First-principles data

Te2Se (#160), -2.4% biaxial strain parallel to (0001) / GW (G₀W₀@r2SCAN) / calculated bandgap energy 0.78 eV
Pu2Rh2In (#127), under uniaxial strain of +2.4% in the [100] direction / HSE / electronic DOS in a window of about ±0.2 eV centered on the Fermi energy 0.446 states/eV per atom / spin polarization around the Fermi energy 20.11 % / highest spin moment of any atom 4.694 μ_B
CoNiAg14 (Cmmm) / EAM (force field) / volume 16.4 A^3/atom
ZrAl3-type Pd3In, -0.5% biaxial strain parallel to (110) / r²SCAN / volume 16.0 A^3/atom
Sr2LuO3F (P4/nmm) / GGA-PBEsol / formation energy from the elements -3.24 eV atom⁻¹
ordered Hf0.5Zr0.5O3 (#6) / r2SCAN+D3(BJ) (remark: doubtful) / effective mass of electrons 1.02 m_0
YTaO4 (#88), at 20 GPa / MACE-MPA-0 (machine-learned potential) / volume 11.3 A^3/atom [lab value: YTaO4 (P2/c) at ambient pressure: volume 12.25 Å³/atom (diffraction)]
Co2Pt2Cu3 (#12), -0.75% biaxial strain parallel to (001) / HSE03 / electronic DOS in a window of about ±0.2 eV centered on the Fermi energy 0.345 states/eV per atom / spin polarization around the Fermi energy -29.77 % / highest spin moment of any atom 2.310 μ_B
SnTiPtSe6 (P-31m) / r2SCAN+D3(BJ) / formation energy from the elements -0.71 eV atom⁻¹
In2Se (#12) / HSE (remark: doubtful: it includes the strain energy of another functional's geometry) / formation energy from the elements -0.28 eV atom⁻¹
La2Si2O7 (C2/m) / r²SCAN / formation energy from the elements -3.48 eV atom⁻¹
HfNi7 (P-6m2) / WC / electronic DOS in a window of about ±0.2 eV centered on the Fermi energy 1.597 states/eV per atom / spin polarization around the Fermi energy -38.41 % / highest spin moment of any atom 0.297 μ_B
ordered In0.5Al0.5P (#156) / GGA-PBEsol / hole eff. mass (directional harmonic avg.) 0.297 m_0
SnHg2Mg3Se6 (#5) / r²SCAN / volume 22.9 A^3/atom
Ag3Te6BrCl2 (#1) / HSE / calculated bandgap energy 0.00 eV
LaCoPb6 (P4/mmm) / HSE / electronic DOS in a window of about ±0.2 eV centered on the Fermi energy 0.566 states/eV per atom / single-crystal elastic constant C11 43.61 GPa / single-crystal elastic constant C12 61.42 GPa / single-crystal elastic constant C13 40.80 GPa / single-crystal elastic constant C33 85.16 GPa / single-crystal elastic constant C44 0.24 GPa
B6NP5 (#25), -3% biaxial strain parallel to (001) / r2SCAN+D4 / hole eff. mass (directional harmonic avg.) 0.323 m_0 / median optical excitation energy 6.845 eV
Sr2GeO2S2 (#12), with the lattice vectors of Sr2SnO2S2 / r²SCAN / bulk modulus 48 GPa
Zn4O3S (#121), under uniaxial strain of +1.6% in the [110] direction / optB88-vdW / calculated bandgap energy 0.98 eV
InGa2Al3As6 (P3m1) / SOGGA11-X / calculated bandgap energy 3.12 eV
Ti5Co2 (#15) / GGA-PBEsol (remark: without LO-TO splitting) / ω_max(Γ) 349 cm-1
Zn3Hg2S4Te (#44), -0.8% biaxial strain parallel to (001) / r²SCAN / lattice parameter a 3.997 angstrom / lattice parameter b 4.036 angstrom / lattice parameter c 29.16 angstrom / calculated density 6.023 g/cm^3 / average nearest-neighbor distance 2.425 angstrom / minimum distance from Te to its nearest neighbors 2.590 angstrom
Ca2RuBiO6 (#225) / PBEsol+DMFT / maximum PM-phase persistent d-shell moment 2.501 μ_B / maximum instantaneous local moment of a d shell 2.796 μ_B
WCuAl (#74) / EAM (force field) / volume 14.6 A^3/atom
Li3YAs2 (#164) / GGA-PBEsol / formation energy from the elements -1.02 eV atom⁻¹
CuCr5Se8 (#216), (001)-plane biaxial strain: +2.4%, cell clamped out of plane / r2SCAN-L / electronic DOS in a window of about ±0.4 eV centered on the Fermi energy 0.311 states/eV per atom / spin polarization around the Fermi energy 87.81 % / highest spin moment of any atom 3.500 μ_B
Pb3CdS4 (#31) / PET-MAD-S 1.6 (machine-learned potential) / bulk modulus 45 GPa
Fe2PtAgNi4 (#123) / EAM (force field) / lowest zone-centre optic mode frequency (negative when imaginary) 93.48 cm-1
Zr2Ag2In3Sn (#69) / HISS / electronic DOS in a window of about ±0.2 eV centered on the Fermi energy 0.274 states/eV per atom
H4PbPCl3 (R3) / DFT-LDA / calculated bandgap energy 1.61 eV
Ag2SnBi (#156) / r²SCAN / volume 24.5 A^3/atom
Cu2CdSnSe4 (#25), +4.5% [001]/[010] shear strain / PET-OMat-S (machine-learned potential) / strain-induced change in total energy 4.359 meV atom⁻¹ / shear stress 1.210 GPa